Compound & Space group & System & Theory & Remark & Result & expt. \\
\hline
In$_{3}$V$_{4}$ & P6/mmm & on the lattice of Ti4In3 & optB88-vdW & doubtful & net spin moment 0.4 Bohr magnetons per atom & - \\
cinnabar HgTe & - & -1% biaxial strain in the (11-20) plane & PBEsol & - & volume 30 Å³/atom & unstrained HgTe (F-43m): volume 33.70 Å³/atom (diffraction) \\
Cd$_{4}$S$_{2}$SeTe & I$\bar{4}$2m & - & r2SCAN & - & unit cell dimension a 6.118 Å; lattice constant c 12.19 Å; mass density 5.246 g/cm3; mean nearest-neighbour (NN) spacing 2.612 Å & - \\
GePbSi$_{2}$Sn$_{4}$ & Cm & +3% biaxial strain in the (001) plane & HSE06 & - & computed VBM–CBM gap 0.0 eV & - \\